Computed values

Compound & Space group & System & Method & Remark & Result & expt. \\
\hline
Pt$_9$Hf$_2$Sc & No. 123 & W-on-Hf substitution, 1-in-8 replacement & TASK & - & density of states within about 0.4 eV of the Fermi level 0.273 states/eV per atom & - \\
Hf6Ir5Rh & P-1 & neutral Ir-on-Hf antisite (site 1 of 3), 24-atom cell & DFT-r2SCAN & - & density of states within about 0.4 eV of the Fermi level 0.480 states/eV per atom & - \\
Ni$_5$Fe & No. 123 & - & HSEsol & - & net moment 1.14 μB per atom & - \\
KBiSeTe & R3m & (11-20) surface, 8.7 Å film & DFT-r2SCAN & - & surface energy 0.29 J/m² & - \\
ZnTi$_3$N & No. 63 & P-on-N substitution, 1-in-6 replacement & DFT-HSE06 & - & substitution energy 2.40 eV & - \\
Pt$_3$VS$_4$Se$_4$ & No. 6 & - & rVV10 & - & volume 20.3 Å³ per atom & - \\
ordered Mg$_2$Sn$_{0.5}$Si$_{0.5}$O$_4$ & No. 12 & neutral O-site vacancy (next to 3 Mg and 1 Sn), 28-atom simulation cell, with respect to the elemental phases & DFT (LDA) & doubtful: it includes the strain energy of another functional's geometry & defect formation energy 4.98 eV & - \\
ZnZrSc$_2$ & No. 123 & - & DFT-HSE06 & doubtful: it includes the strain energy of another functional's geometry & energy of formation -0.20 eV per atom & - \\
Ca5Zn4Ga & P4/mmm & (101) surface, 14.2 Å film & DFT-PBEsol & - & surface energy 0.92 J/m² & - \\
Ca$_2$CdSbBi & No. 36 & - & DFT-PBEsol & without LO-TO splitting & top optical phonon 228 cm⁻¹ & - \\
HfTa2NbC4 & Pmm2 & neutral Ta vacancy (site 1 of 2), 32-atom cell, from the pure elements & r²SCAN+SOC & doubtful: it includes the strain energy of another functional's geometry & defect formation energy 4.93 eV & - \\
RuPdGaAl & F-43m & - & DFT-PBEsol & - & Poisson's ratio (Hill average) 0.338 & - \\
TaSe2 & R-3m & sheet, 4 layers & rVV10 & - & density of states within about 0.2 eV of the Fermi level 0.587 states/eV per atom & - \\
NpNi2 & Fd-3m & - & DFT-PBEsol & doubtful & lattice constant a 6.930 Å & a = 7.098 Å (Laves phase, polycrystal) \\
Ag$_4$Pt$_3$Cu$_2$ & No. 44 & - & MACE-MPA-0 (machine-learned potential) & - & volume 15.9 Å³ per atom & - \\
(110) CuAu$_2$Ti surface & No. 123 & 4.2 Å thick film & DFT-r2SCAN & - & work function 4.44 eV & - \\
hexagonal close-packed Y & - & substitutional Sc impurity, 1-in-36 replacement & PET-OMAD-S (machine-learned potential) & - & substitution energy 0.11 eV & - \\
MgBaS$_2$O$_8$ & No. 148 & - & MACE-MPA-0 (machine-learned potential) & - & shear modulus (Hill average) 32.98 GPa; Young's modulus (Hill average) 81.37 GPa; elastic constant C11 112.0 GPa; elastic constant C12 28.49 GPa; elastic constant C13 31.36 GPa; elastic constant C33 65.21 GPa & - \\
InRhLa & No. 157 & neutral In-site vacancy, calculated in a cell of 27 atoms & DFT-r2SCAN & - & density of states within about 0.4 eV of the Fermi level 0.696 states/eV per atom & - \\
(101) Ni$_4$Mo surface & No. 87 & 11.9 Å thick film & WC & - & calculated band gap 0.00 eV & bulk Ni4Mo (I4/m): band gap = 0 eV (metallic, no gap) \\
La2NiPtO6 & C2/m & Al substituting for Ni, 1 in 4 & DFT-r2SCAN & not the ground state & net spin moment of the cell 5 μB; largest spin moment on one atom 1.539 μB & - \\
Al$_6$AsSb$_5$ & No. 25 & neutral As antisite on the Al site (site 4 of 4), 48-atom simulation cell, with respect to the elemental phases & DFT-HSE06 & doubtful: it includes the strain energy of another functional's geometry & defect formation energy 1.82 eV & - \\
V$_2$O$_5$ & No. 14 & - & rVV10 & - & energy of formation -2.42 eV per atom & V2O5 (Pmmn): formation enthalpy = -370.6 kcal/mol (298.15 K) \\
Ni$_3$Co$_3$Si$_4$ & No. 25 & neutral Ni-site vacancy (next to 2 Co, 3 Ni and 6 Si), calculated in a cell of 30 atoms & DFT-PBEsol & - & density of states within about 0.4 eV of the Fermi level 0.740 states/eV per atom; spin polarisation near the Fermi level -17.22 %; net spin moment of the cell 3.656 μB; largest spin moment on one atom 0.722 μB & - \\